DFT results

ωB97M-V/SMD//B3LYP-D4 with no outer waters run on aqueous-phase complexation reaction Si(C2HO4)(OH)3(H2O) + C2H2O4 ⇌ Si(C2O4)2(H2O)2 + 2 H2O, ligand, in any protonation state: oxalate (remark: not checked against measurements, and ωB97M-V/SMD's mean absolute error on binding constants is 8.1 log units) finished: decimal logarithm of the equilibrium constant K at 25 °C = 0.9, Δ_rG° at 25 °C = -5.3 kJ/mol
PBEsol + transition-state theory with r2SCAN vibrations run on dizirconium silicide (I4/mcm), Si excess of 0.2 at.% (remark: the same calculation in r2SCAN missed its lab check on diffusion in compounds; a lower path may exist) finished: diffusion activation energy Q of Si in the c direction at 300 °C (net atomic transport, not tracer) = 2.71 eV, log10 D_Si (cm²/s) at 100 °C, ∥ c, net transport, not tracer = -39.1, log10 D_Si (cm²/s) at 300 °C, ∥ c, net transport, not tracer = -26.4, log10 D_Si (cm²/s) at 400 °C, ∥ c, net transport, not tracer = -22.8
scalar-relativistic r2SCAN run on isolated neutral Mn–Cu diatomic system, spin-polarized (unrestricted), lowest state found finished: net unpaired electron count at an internuclear distance of 0.25 Å = 2, net unpaired electron count at an internuclear distance of 0.3 Å = 2, net unpaired electron count at an internuclear distance of 0.35 Å = 2, net unpaired electron count at an internuclear distance of 0.4 Å = 2, net unpaired electron count at an internuclear distance of 0.45 Å = 2, net unpaired electron count at an internuclear distance of 0.6 Å = 2
ωB97M-V/SMD//B3LYP-D4 run on reaction in water of the H2PO4⁻ anion with the silicon nitride model compound Si(OH)3-N(SiH3)2 to break the Si–N bond, 1 M etchant, 3 more waters treated explicitly, associative channel (remark: this method missed its lab check) finished: relative electronic energy of the product complex (separated reactants set to zero) = -78.2 kJ/mol
rev-vdW-DF2 run on reaction 1/2 [RhCl(PF3)2]2(g) + 1/2 Zn(C2H5)2(g) → Rh(s) + 1/2 ZnCl2(g) + 2 PF3(g) + 1/2 C2H4(g) + 1/2 C2H6(g) (remark: this method missed its lab check, putting depositions too far uphill) finished: reaction energy from total electronic energies = 0.32 eV, Gibbs free energy change at 200 °C for gaseous reactants and products each at 1 bar = -1.66 eV, Gibbs free energy change at 300 °C for gaseous reactants and products each at 1 bar = -2.03 eV, Gibbs free energy change at 400 °C for gaseous reactants and products each at 1 bar = -2.39 eV
transition-state theory on HSE06-D3(BJ)//r2SCAN+rVV10 run on amorphous Si3N4 film surface with NH2 and NH site densities of 4.3 and 4.3 nm⁻², respectively, tetrakis(tert-butoxo)hafnium adsorbed on a full inhibitor layer of acetylacetone (enol) (bound by Hacac + NH2* → C5H7O2* + NH3; 3.4 per nm²), surface cell area 1.16 nm², p = 10 Pa (remark: not checked against measurements; crowded by its periodic images; one patch of a glass that a learned potential made; the slab has a lower form; with estimated vibrations) finished: log10 of the equilibrium site occupancy (fraction of sites) by the intact molecule at 250 °C, neglecting reactions = -8.2
DFT (r2SCAN) run on β-gallium oxide, point defect N_O, O site surrounded by 3 Ga atoms averaging 1.87 Å away, m_tot(q = +1) = 0 μB, m_tot(q = 0) = 1 μB (remark: this method missed its lab check) finished: (+/0) charge transition level above the VBM = 0.54 eV, (+/0) charge transition level below the CBM = 2.48 eV
CCSD(T)//ωB97X-D3(BJ) run on ionizing collision of an electron with a free TiHF molecule producing TiH + F⁺ + 2e (remark: not checked against measurements) finished: 0 K thermochemical limit for the reaction = 23.81 eV
PBE0-D3(BJ) run on gaseous [Li(OEt)]2 finished: permanent electric dipole moment = 0.35 D, HOMO eigenvalue = -6.13 eV, calculated energy difference between the LUMO and the HOMO = 5.67 eV, ZPE correction to the electronic energy = 373.5 kJ/mol, standard absolute molar entropy, 298 K = 418 J/(mol K), harmonic frequency of the strongest IR band = 1207 cm-1
DFT (LDA) run on polar orthorhombic (Pca21) Hf0.5Zr0.5O2 with Gd on 6.25% of the cation sites and compensating vacancies on 1.56% of the O sites, (111) film at +1% biaxial strain, one quasi-random Hf15Zr15Gd2O63 cell (remark: not checked against measurements) finished: average clamped static dielectric constant = 24.2, low-frequency dielectric constant along the growth direction at constant strain = 23.5, mean high-frequency relative permittivity = 5.26, ε_11^S (static, a = long axis) = 20.7, clamped static relative permittivity along b = 25.8, ε_cc(0) at fixed strain, c being the polar axis = 26.1
PBE0-D3(BJ)//ωB97X-D3(BJ) run on electron-impact fragmentation of AlHI gas into the cation AlI⁺ and the atomic anion H⁻ (remark: not checked against measurements) finished: 0 K thermochemical limit for the reaction = 9.65 eV
ωB97X-D3(BJ) run on the gas-phase ligand exchange SnCl4 + Zn(C2H5)2 → Sn(C2H5)Cl3 + Zn(C2H5)Cl finished: S(TS) − S(separated reactants) at 298 K and 1 bar on the singlet spin surface = -180.9 J/(mol K), ZPE correction to the singlet barrier height measured from the isolated reactants = 3.5 kJ/mol
ωB97M-V//ωB97X-D3(BJ) run on gaseous Mo(iPrCp)2H, name: hydridobis(isopropylcyclopentadienyl)molybdenum (remark: a ground state's spin is unsure) finished: E(cation//rearranged cation) − E(cation//neutral) = -0.20 eV
PBEsol on rescaled r2SCAN geometries run on NbAs (I41md), free-standing 1.18 nm thick (001) film, 8 atomic layers, unlike faces with the top one Nb-terminated, with 8.3 O atoms/nm² adsorbed in an ordered layer on the top face, 300 K, current along the more conductive in-plane <100> axis (remark: not checked against measurements) finished: Sharvin conductance per unit width = 5.30 G₀/nm, Sharvin conductance per unit area = 0.351 ×10¹⁵ S/m², ratio of ballistic conductance per cross-sectional area to that of the bulk = 6.47, σ/σ_bulk (same constant τ) = 5.95, ballistic conductance relative to the clean film along the same crystal direction = 0.961
DFT-PBEsol run on defect-pyrochlore-structured PbTiO3, at zero stress (remark: not checked against measurements; functionals give different forms of the perovskite cell; the defect-pyrochlore cell's phonons weren't tested) finished: total energy referenced to the perovskite polymorph = 442.9 meV per formula unit
DFT (r2SCAN) run on AuCu3-type YIn3 (Pm-3m) finished: a = 4.6156 Å; vs measured: a = 4.6 Å (diffraction)
DD-r2SCAN run on quartz (silica) (P3_221), Ge_i diffusion, path: the lowest for long-range travel along one line, charge +2 (remark: not checked against measurements) finished: migration energy = 0.11 eV, migration volume (positive if pressure raises the barrier) = -2.1 Å3, biaxial strain sensitivity of the activation energy for migration, (001) plane, tension positive = 9 meV/%, minimum strain derivative of the migration barrier over orientations, uniaxial stress along [100] (tensile strain positive) = -34 meV/%, highest change in migration barrier per unit tensile strain over all orientations, uniaxial stress along [100] = 29 meV/%
r2SCAN+rVV10 run on amorphous InGaZnO4 with 6.9 OH per nm², reaction O-H* + Hf(NMe2)4 → O-Hf(NMe2)3* + HNMe2 (first ligand exchange), 1.16 nm² cell (remark: one patch of a glass that a learned potential made) finished: transition-state Bader charge of the reacting O atom = -1.33 e, transition-state Bader charge of the reacting H atom = 0.59 e, transition-state Bader charge of the reacting Hf atom = 2.48 e, transition-state Bader charge of the reacting N atom = -1.25 e
HSE06 on r2SCAN geometries run on amorphous In-Zn-O with In:Zn = 1:3, Zn atom (neighbours O at 1.91, 1.91 and 1.92 Å; H at 1.80 Å; nearest metal Zn at 2.84 Å; 1.8 Å from the defect) at an O vacancy holding two H (charge +1; as two H on metals; the missing O was bonded to 1 In and 3 Zn; nearest metals In at 1.9 Å, Zn at 2.1 Å, Zn at 2.2 Å, Zn at 2.4 Å and In at 3.3 Å) (remark: a learned potential made the glass; the structure isn't a minimum in HSE06; the isotropic part lacks core polarization; this form is never the stable one in HSE06) finished: isotropic part of the ⁶⁷Zn hyperfine interaction = -37.9 MHz, smallest-magnitude principal component of the zinc-67 hyperfine interaction = -24.0 MHz, principal value of A(⁶⁷Zn) with the second-largest magnitude = -41.0 MHz, ⁶⁷Zn hyperfine tensor eigenvalue of greatest magnitude = -48.7 MHz
r2SCAN+rVV10 run on gaseous bis(cyclopentadienyl)magnesium (MgCp2), C atom (bonded to H, 2 C and Mg; one of 10 alike), gas phase, single molecule finished: bond length d(C-H) = 1.08 Å, d(C–C) = 1.42 Å, bond length d(C-Mg) = 2.32 Å
r2SCAN+rVV10//rev-vdW-DF2 run on acetylacetonate species MoO(acac) adsorbed on the (111) face of molybdenum, acac: acetylacetonate (remark: the same calculation in rev-vdW-DF2 missed its lab check) finished: formation energy ΔE_f with respect to solid molybdenum and gaseous CH4, H2O and H2 = 1.24 eV
r2SCAN+rVV10 run on Ti on Mo's site beside O on S's site in free-standing monolayer 2H-MoS2 (remark: a lower bound, as the guest's own compounds aren't counted; not checked against measurements) finished: E^f[X⁰] in the Mo-rich limit, with μ(Ti) from hcp Ti and μ(O) from O2(g) = -3.40 eV, E^f[X⁰] in the S-rich limit, with μ(Ti) from hcp Ti and μ(O) from O2(g) = -4.79 eV
r2SCAN+rVV10 run on organosilicate glass (SiCOH) with one methyl group to three Si (modelled as Si30C10O55H30), one Xe atom, at one cell's lowest site, centred 2.55 Å from the nearest atom of the undisturbed glass, closest contact Xe to H 3.04 Å (remark: not checked against measurements; the glass is a bond-switching model) finished: ΔE_sol (free gas → dissolved state, negative if exothermic) = -0.23 eV, zero-point vibrational energy (ZPVE) correction to the solution energy = 0.01 eV
LAK + Boltzmann transport run on Al-terminated CsCl-type NiAl(111) roughened by 0.5 monolayer of its own atoms on random lattice sites, averaged over 2 configurations, surface cell area 128 Å² (remark: the same calculation in r2SCAN missed its lab check on pure metals) finished: surface diffuseness 1 − p (0 = fully specular) = 0.801, (ρ_film − ρ_0)·t/2 for a thick film with two identical surfaces = 12.70 μΩ cm nm
DD-RSH-CAM run on h-boron nitride (P6_3/mmc), point defect Ti_i (remark: a lower state may be missing; less sure for a partly filled d or f shell; this method missed its lab check) finished: (2+/+) charge transition level above the VBM = 2.54 eV, (2+/+) charge transition level below the CBM = 4.19 eV, (+/0) charge transition level above the VBM = 4.94 eV, (+/0) charge transition level below the CBM = 1.79 eV, (0/-) charge transition level above the VBM = 5.75 eV, (0/-) charge transition level below the CBM = 0.98 eV
harmonic transition-state theory on r2SCAN+rVV10//rev-vdW-DF2 run on Al(C2H5)3* → Al(C2H5)2* + C2H5* on Al/Ir-terminated IrAl(110) (remark: the same calculation in rev-vdW-DF2 missed its lab check on barriers; a bond is so stretched that an adsorbate may be little more than its pieces; it probably has a faster way to split; no saddle, as the path falls straight to the products) finished: log₁₀ of the forward rate constant k_f (s⁻¹) at 200 °C = 12.3, log₁₀ of the forward rate constant k_f (s⁻¹) at 300 °C = 12.3, log₁₀ of the forward rate constant k_f (s⁻¹) at 400 °C = 12.3
rev-vdW-DF2 run on CH2C(ads) → CHC(ads) + H(ads) on Si-terminated IrSi(011) (axes b < a < c) finished: r(C···H) of the scissile bond in the transition structure = 1.44 Å, imaginary frequency of the transition state (magnitude, rigid slab) = 977 cm-1, net Bader charge on the adsorbate in the activated complex = -0.86 e, ZPE correction to the forward barrier = -0.18 eV
DFT-PBEsol run on 4H-SiC (P63mc), Cd on Si's site, 4H polytype, hexagonal (h) Si site, charge -2 (remark: from a small supercell, whose images affect the defect strongly) finished: cadmium–carbon distance for the 3 closest carbon neighbors = 2.13 Å, radial force constant k_r between Cd and each of its 3 nearest C neighbours = 9.5 eV/Å², Cd–C distance (4th nearest C atom) = 2.14 Å, spring constant along the line from cadmium to the 4th closest carbon atom = 8.7 eV/Å²
hybrid DFT (HSE06) run on corundum (alumina), point defect V_O, charge +1, spin 1/2, about C2 symmetry, nucleus: O with 4 Al at 1.86 to 2.00 Å, 1.93 Å from the atom with the most spin, mean of 2 alike finished: ¹⁷O hyperfine coupling (A_xx + A_yy + A_zz)/3 = -15.1 MHz, electron–nuclear dipolar coupling constant T for ¹⁷O (A∥ = A_iso + 2T) = -3.91 MHz, ¹⁷O C_Q = 1.93 MHz, EFG asymmetry parameter η = 0.55, net spin within the atom's Voronoi cell = 0.032 electrons, PAW-sphere s spin population of the atom = 0.002 electrons
PBEsol ΔSCF on r2SCAN+rVV10 geometries run on pristine Cu(111), Ru atom (in O3Ru; bonded to 3 O, and to 2 Cu of the surface) of the adsorbed product of the step RuO4 → RuO3* + O*, surface concentration Γ = 1.14 nm⁻² (remark: its lab check passed, but had no case like this; its calibration, in a metal, may not carry over; the product may have lower forms; less sure for a transition metal in a compound) finished: Ru 3d5/2 binding energy (referenced to the Fermi level, calibrated to one measured line) = 281.12 eV
scalar-relativistic MP2 run on isolated neutral Cr–Tc diatomic system, most stable electronic state found, E = 0 for the dissociated atoms (remark: not checked against measurements; far from CCSD(T), as second order isn't enough) finished: interaction energy ΔE_int at 1.2 Å = 24.60 eV, interaction energy ΔE_int at 1.3 Å = 8.295 eV, interaction energy ΔE_int at 1.8 Å = 0.577 eV
r2SCAN ΔSCF run on amorphous In-Ga-Zn oxide (In:Ga:Zn = 4:2:3), O atom (of a hydroxyl; neighbours In at 2.23 Å (which has 5 O), In at 2.26 Å (6 O), In at 2.31 Å (5 O); H at 0.995 Å; 1.0 Å from the defect) at interstitial H (charge +1; as a hydroxyl; nearest metals In at 2.6 Å, In at 2.6 Å, In at 2.7 Å, Ga at 2.8 Å and In at 3.0 Å) (remark: a learned potential made the glass; without the cell's charged background, about 0.2 eV higher per unit of positive charge) finished: core-electron binding energy shift ΔCEBE of O 1s from the O mean in the defect-free film = 1.43 eV